compound, space group, case, theory, remark, result, observed
PdCoAl4, R-3m, at 10 GPa, r²SCAN, -, lattice constant a 3.969 angstrom; c 19.56 angstrom; crystallographic density D_x 5.101 g/cm3; mean nearest-neighbour (NN) spacing 2.365 angstrom; avg. 1NN shell distance (Al site) 2.567 angstrom, -
cubic perovskite CsCdF3, Pm-3m, -, PBE+D3, -, atomic volume 18.7 Å³ per atom, -
NaBiS2, R-3m, -, GW (G0W0 from PBE), -, calculated energy gap 2.15 eV, "NaBiS2 (alloy, Fm-3m): band gap = 1.4 eV (nanostructure, optical absorption)"
Fe2OF3, Cmcm, +1% biaxial strain in the (001) plane, PBE, not the ground state, net magnetization 1.50 Bohr magnetons per atom, -
Pb2HfSnO6, P4/m, -2.25% biaxial strain in the (001) plane, PBEsol, -, "ΔE vs. the undeformed cell 13.23 meV atom⁻¹; average in-plane normal stress (+ tensile, − compressive) -6.931 GPa", -
YbSi, Cmcm, -, PBEsol, -, average DOS within approximately ±0.2 eV of the Fermi level 1.915 states/eV per atom, -
HfZr2TiS8, P-4m2, -, PBEsol, -, average electron effective mass 0.15 m_e, -
Al4TeSe2S, -, "two-dimensional crystal, +4% uniaxial strain in its plane, at right angles to a shortest lattice vector, other dimensions held", PBEsol+D3, -, average electron effective mass 0.51 m_e, -